Computed values

LiPdPtZn in I4/mmm
functional: r2SCAN+rVV10
formation energy from the elements: -0.6 eV/atom

BeO in Pbam
functional: r2SCAN
cell volume per atom: 7 Å³ per atom
experiment: BeO (P63mc): volume = 6.90 Å³/atom (diffraction)

L21 Cu2ZrIn
functional: PBE
formation energy from the elements: -0.2 eV/atom

LiTiRuSb in #216
functional: r2SCAN
net magnetization: 0.0 μ_B/atom

Li2NiGe in #216, compare: structure
functional: BEEF-vdW
DFT formation energy E_form (BEEF-vdW): -0.353 eV/atom
formation energy uncertainty from the BEEF-vdW ensemble: 0.097 eV/atom
ensemble spread of the energy difference from the lower-energy structure in the trial report: 16 meV atom⁻¹
ensemble fraction with E < E(lower structure reported in the trial): 25 %

KB3O5 in Cc
functional: HSE06
calculated minimum direct band gap: 6.32 eV

NbSiCl8 in #71
functional: r2SCAN+rVV10
calculated band gap Eg: 1.3 eV

Na3RuO4 in C2/m
functional: r2SCAN
calculated band gap Eg: 1.4 eV

K3As2Br9 in #164
functional: r2SCAN+rVV10
formation energy from the elements: -1.1 eV/atom

CuAlTe2 (copper aluminum ditelluride) in #122
functional: HSE06
calculated minimum direct band gap: 2.26 eV
experiment: band gap = 2.06 eV

Ni2OsIr3 in P4/mmm
functional: r2SCAN
bulk modulus B0: 307 GPa

NaSrFeH6 in #216
functional: r2SCAN
density: 2.94 g/cm^3
decomposition energy (negative if stable): 29 meV atom⁻¹
crystal binding energy relative to isolated atoms: 2.75 eV/atom

Sr4CoRe2O12 in R-3m
functional: r2SCAN+U
formation energy from the elements: -2.6 eV/atom

Mo9P in #38
functional: PBE
formation energy from the elements: -0.1 eV/atom

Ta14Re2PdSe2 in #139
functional: r2SCAN
density: 15.46 g/cm^3
decomposition energy (negative if stable): 32 meV atom⁻¹
crystal binding energy relative to isolated atoms: 7.44 eV/atom
DOS at EF: 0.49 per eV per atom

CsTiBO4 in #186
functional: r2SCAN
net magnetization: 0.0 μ_B/atom